lithium peroxide (Li$_{2}$O$_{2}$) (space group No. 62) | DFT-r2SCAN | calculated band gap 2.68 eV; vs measured: Li2O2 (P63/mmc): optical gap = 3.0 eV (powder, 295 K, UV/Vis diffuse reflectance)
SnI$_{3}$F (space group No. 160) | r²SCAN+rVV10 | net magnetic moment 0.00 μB/atom
β-silver mercury iodide | r²SCAN+D4 | net magnetic moment 0.00 μB/atom
brucite magnesium dihydroxide (space group No. 164) | r²SCAN+rVV10 | formation energy -1.92 eV/atom; vs measured: formation enthalpy = -924.8 kJ/mol (298.15 K, assessed experimental reference value)
ZnPaSbO$_{6}$ (space group No. 149) | DFT-r2SCAN | calculated band gap 3.07 eV
ThBeGa2B (space group I4mm) | linear response in PBEsol | electron-phonon coupling λ 0.41
Sr$_{2}$Ca$_{4}$In$_{3}$N$_{3}$ (space group No. 63) | r²SCAN+rVV10 | net magnetic moment 0.00 μB/atom
antimony triiodide (SbI$_{3}$) (space group No. 12) | r²SCAN+rVV10 | density 5.02 g/cm³ | cohesive energy 2.13 eV/atom; vs measured: SbI3 (R-3): cohesive energy = 1.73 eV per atom (heats of formation); SbI3 (trigonal, R-3): density = 5.01 g/cm³ (298 K)